Computed values

Formula	Symmetry	System	Method	Remark	Calculated E_g (direct) [eV]	expt.
AlBN₂	P3m1, trigonal	-3.6% biaxial strain in the (0001) plane	WC	-	4.809	-
Ge₂ZrHfO₆	P4/mmm, tetragonal	on the lattice of Ge2ZrTiO6	PBEsol	-	1.705	-
InSbSeTe₂	-	sheet, on the lattice of BiSbSeTe2	TPSS	-	0.199	-
LiNbO3-type zinc metatitanate	R3c, rhombohedral	-	PBE	-	2.900	ZnTiO3 (R-3): band gap = 3.1 eV
FeB2	Pnma	-1% biaxial strain in the (010) plane	BLYP	-	0.629	-
tin dioxide	P3₂21, trigonal	-	LDA	-	1.275	SnO2 (P42/mnm): band gap = 3.54 eV
rock-salt SrTe	Fm-3m	+3% biaxial strain in the (001) plane, other dimensions held	SCAN	-	2.926	unstrained SrTe (Fm-3m): smallest direct gap = 3.6 eV (optical spectroscopy)
SnGeSe2	Pmc21	-	HSE06@PBE	-	1.396	-
CdMgZn₂Se₄	P-42m, tetragonal	+2.4% biaxial strain in the (110) plane, other dimensions held	HSE06@PBE	-	1.836	-
ScInGa₂Al₂N₆	Cm, monoclinic	+1% biaxial strain in the (100) plane	LDA	-	2.076	-
β-tin nitride	-	-	PBEsol	-	0.148	Sn3N4 (γ, spinel, Fd-3m): band gap = 1.6 eV (direct, approximate)
CdZnSSe	P3m1, trigonal	+0.75% biaxial strain in the (0001) plane	r²SCAN	-	1.306	Cd0.5Zn0.5S0.5Se0.5 (wurtzite, P63mc): band gap = 2.45 eV (film, 300 K, optical transmission)
CdBe3Te4	Cm	-	PBEsol	-	1.776	-
Cs₂BaSnBr₂Cl₄	I4/mmm, tetragonal	on the lattice of Cs2PbSnBr2Cl4	PBEsol	-	2.836	-
LaCo₃B₄O₁₂	R32, rhombohedral	-	PBEsol	-	0.701	-
SnWO₅	Pm, monoclinic	at 12 GPa	PBE	-	0.833	-
KLiBi₂O₆	R3, rhombohedral	-	HSE06@PBE	-	0.964	-
SnGeS2Se2	P3m1	-	r²SCAN	-	0.852	-
TaSbO₅	Pm, monoclinic	-	GW (G0W0 from PBE)	-	3.457	-
cadmium sulfide	P6₃mc, hexagonal	on the lattice of CdSe	WC	-	0.772	unstrained CdS (P63mc): band gap = 2.4 eV (bulk)
In₃Ga₂AlN₆	P3m1, trigonal	-	HSE06	-	1.549	-
NaCl-type barium oxide	-	-	HSE06@PBE	-	3.513	smallest direct gap = 3.98 eV (NaCl type, single crystal, 2 K, direct gap at X point)
ruthenium ditelluride	Pa-3, cubic	-	HSE06	-	0.932	-
GeSi₃	Pmn2₁, orthorhombic	-0.75% biaxial strain in the (001) plane	LDA	-	0.584	-
calcium nitride fluoride	R-3m, rhombohedral	-	PBE	-	1.999	-
MgZnO₂	I-42d, tetragonal	-	HSE06@PBE	-	3.788	MgZnO2 (alloy, P63mc): band gap = 4.5 eV (film)
Yb2SO	P4/mmm	+1% biaxial strain in the (001) plane	PBEsol	4f levels left out	1.950	-
rhombohedral barium titanate	R3m, rhombohedral	+4.5% biaxial strain in the (0001) plane	GLLB-SC	-	4.971	unstrained BaTiO3 (tetragonal, P4mm): smallest direct gap = 3.05 eV (single crystal, 298 K, from k^2 extrapolation, optical absorption edge)
TiSi₄C₅	R3m, rhombohedral	at 2 GPa	r²SCAN	-	1.848	-
ZnH₂O₂	-	sheet	PBEsol	-	2.244	-
orthorhombic copper cadmium germanium sulfide	-	-	LDA	-	0.311	band gap = 2.0 eV (wurtz-stannite, 300 K, average or recommended value)
SnSiSe4	P2	-	TPSS	-	1.118	-